HSEsol run on IrBa2O4 (space group I4/mmm), tin on the iridium site, 1 in 5 finished: density of states N(E) averaged over approximately E_F ± 0.4 eV = 0.179 states/eV per atom
HSE06 hybrid DFT run on CaH2O2-II, neutral hydrogen vacancy (site 2 of 2), 40-atom cell finished: theoretical widest band gap in the vicinity of the Fermi level = 3.203 eV, theoretical HOMO-LUMO energy gap ΔE_HL = 3.203 eV, M_tot per cell = 1 μ_B, maximum local spin moment = 0.804 μ_B
r²SCAN+rVV10 run on PtNb (space group P4/mmm) finished: density of states N(E) averaged over approximately E_F ± 0.4 eV = 0.580 states/eV per atom
HSE06 hybrid DFT run on ZnRu2W (space group Fm-3m), (110) face, 4.3 Å film finished: density of states N(E) averaged over approximately E_F ± 0.2 eV = 0.595 states/eV per atom
r²SCAN+SOC run on AlY3N (space group Cmcm), neutral yttrium vacancy (14-fold site), 30-atom cell finished: density of states N(E) averaged over approximately E_F ± 0.4 eV = 0.653 states/eV per atom
r2SCAN meta-GGA run on Y2Mn3FeSi4 (space group P-4m2), Ni substituting for Fe, 1 in 4 finished: cell length a = 3.881 Å, c-axis lattice parameter = 10.39 Å, average bond length at the dopant site (4 nearest neighbors) = 2.346 Å, relative change in mean atomic volume = 0.110 %
r2SCAN meta-GGA run on NbTaSr3O8 (space group R3m) finished: cell volume per atom = 15.8 Å³/atom
PET-OMAD-S (machine-learned potential) run on δ-MoN (space group P63mc), Ge substituting for Mo (site 1 of 2), 1 in 16 finished: substitution energy = 3.77 eV
r2SCAN meta-GGA run on SnI2 (space group C2/m), freestanding sheet, 1 layer finished: ionization energy = 6.02 eV; vs measured: SnI2 (C2/m): ionisation energy 5.64 eV (film, UPS)
r2SCAN meta-GGA run on ZnRu2Y3 (space group P4/mmm), (110) face, 9.6 Å film finished: average nearest-neighbor distance ⟨d_NN⟩ = 2.852 Å, z_max − z_min of the slab's atomic positions = 7.422 Å, minimum distance between any two atoms = 2.716 Å
HSE06 hybrid DFT run on Pt4Co5 (space group I4/mmm) (remark: doubtful: the cells may be in different spin or electronic states, so their differences needn't come from the stated change) finished: density of states N(E) averaged over approximately E_F ± 0.2 eV = 0.244 states/eV per atom, spin polarization near the Fermi level = -22.59 %
DFT-LDA run on NiYGe2 (space group Cmcm), (100) face, 10.1 Å film finished: work function = 4.18 eV
GGA-PBEsol run on CaPtGe (space group P213) finished: formation energy = -0.83 eV per atom
HSE06 hybrid DFT run on RbSb (space group P2_12_12_1) finished: theoretical minimum direct band gap = 1.088 eV; vs measured: band gap 0.88 eV
r2SCAN meta-GGA run on W4Ni9 (space group R-3m) finished: formation energy = 0.02 eV per atom
MS-PBEl run on PtIr5Hf2 (space group Pbam), neutral iridium vacancy (site 1 of 3), 32-atom cell finished: density of states N(E) averaged over approximately E_F ± 0.4 eV = 0.672 states/eV per atom
HSEsol run on NiCoB (space group Fdd2), (010) face, 4.6 Å film (remark: doubtful) finished: work function = 5.32 eV
HISS run on ordered Hg0.5Zn0.5S0.5Se0.5 (space group P222_1), (110) face, 16.3 Å film finished: electron affinity χ = 4.32 eV
r2SCAN meta-GGA run on KSbF6 (space group Fm-3m), (001) surface, 4.5 Å film (remark: doubtful: it includes the strain energy of another functional's geometry) finished: surface energy per unit area = 0.09 J/m2
HSE06 hybrid DFT run on Si8C7Ge (space group F-43m), neutral carbon self-interstitial, 64-atom cell finished: theoretical widest band gap in the vicinity of the Fermi level = 0.516 eV, theoretical HOMO-LUMO energy gap ΔE_HL = 0.516 eV, M_tot per cell = 2 μ_B, maximum local spin moment = 0.307 μ_B
HISS run on InAlAsSb (space group R3m), (11-20) surface, 6.5 Å film (remark: doubtful: it includes the strain energy of another functional's geometry) finished: surface energy per unit area = 0.62 J/m2
SG4 run on Ag2CuSnS4 (space group I-4) (remark: doubtful: it includes the strain energy of another functional's geometry) finished: formation energy = -0.19 eV per atom
GGA-PBEsol run on TiHfCdO5 (space group Cmc2_1) (remark: doubtful) finished: harmonic mean of the directional hole effective masses = 5.292 m0
GGA-PBEsol run on NiPtRuIrSi4 (space group Ima2) finished: formation energy = -0.60 eV per atom
HSE06 hybrid DFT run on PbCs2GeSb2 (space group Cm) finished: energy relative to the composition-weighted average of CsGeSb and CsPbSb in their P63mc forms = 15.70 meV atom⁻¹
HSE06 hybrid DFT run on NiCdRb2F6 (space group Fm-3m) (remark: not the ground state) finished: cell length a = 8.525 Å, crystal density = 4.890 g/cm^3, average nearest-neighbor distance ⟨d_NN⟩ = 2.247 Å, avg. distance from Rb to its 12 NNs = 3.016 Å
HSE06 hybrid DFT run on Al5In2P4Sb3 (space group Cm), neutral phosphorus vacancy (site 2 of 4), 70-atom cell, from the pure elements (remark: doubtful: it includes the strain energy of another functional's geometry) finished: formation energy = 3.89 eV
DFT-LDA run on SnGe4S2Te3 (space group R3m), (11-20) surface, 6.1 Å film finished: ionization energy = 5.19 eV
GGA-PBEsol run on BaSrIn, (110) film, about 14 Å thick, with Na for the outermost Ba finished: work function = 2.85 eV
r²SCAN+rVV10 run on MoCrC (space group P3m1), neutral Cr interstitial, 27-atom cell finished: density of states N(E) averaged over approximately E_F ± 0.4 eV = 0.715 states/eV per atom
GGA-PBEsol run on KBaSb (space group P63/mmc) (remark: doubtful: the gap is so narrow that the bands may be inverted) finished: harmonic mean of the directional hole effective masses = 0.155 m0
GGA-PBEsol run on Co3Y2Ge (space group P6_3/mmc) finished: density of states N(E) averaged over approximately E_F ± 0.4 eV = 1.158 states/eV per atom, Hill-averaged shear modulus G_H = 66.15 GPa, polycrystalline Young's modulus (Hill) = 171.2 GPa, second-order elastic constant C11 = 249.7 GPa, second-order elastic constant C12 = 75.68 GPa, second-order elastic constant C13 = 90.41 GPa